First-principles data

PBEsol gives ZnHfO$_{3}$ (space group R3c, no. 161) an elastic Debye temperature θ$_{D}$ of 452.2 K.
PBEsol gives CdZn3O4 (space group Imm2) an average volume per atom of 12.4 A^3/atom.
PBE+D3(BJ) gives AlAsS$_{2}$Se$_{2}$ (space group P$\bar{4}$, no. 81) (+2% [110] uniaxial strain) a unit cell dimension c of 8.381 Å, a density of 3.443 g cm⁻³, an average nearest-neighbor distance ⟨d$_{NN}$⟩ of 2.289 Å, a shortest Al–neighbor distance in the first coordination shell of 2.277 Å, a longest Al bond length in the first coordination shell of 2.418 Å and a mean transverse strain ε$_{trans}$ of -0.891 %.
r2SCAN predicts that zinc-blende SiC has an average volume per atom of 10.4 A^3/atom. In experiments on it, the volume is 10.35 Å³/atom (diffraction).
PBE gives Mo$_{7}$CrN$_{8}$ (space group Cm, no. 8) (biaxially strained by -1% in the (001) plane) an average volume per atom of 9.8 A^3/atom.
LDA predicts that a sheet of YCI (+4.5% uniaxial strain in its plane, at right angles to a shortest lattice vector, other dimensions held) has a DOS within ~0.2 eV of E$_{F}$ of 0.309 states/eV per atom, an elastic strain energy of 9.617 meV atom⁻¹ and a σ$_{2D}$ (uniaxial, tensile positive) of 2.998 N/m.
r2SCAN+rVV10 gives NiN$_{6}$H$_{12}$O$_{4}$ (space group C2/m, no. 12) (+3.6% [010] uniaxial strain, lateral dimensions fixed) a magnetic moment of 0.09 μB/atom.
MS2 predicts that PtNi$_{3}$Si$_{4}$ (space group Pm, no. 6) (P = 7.5 GPa) has a computed electronic band gap of 0.00 eV.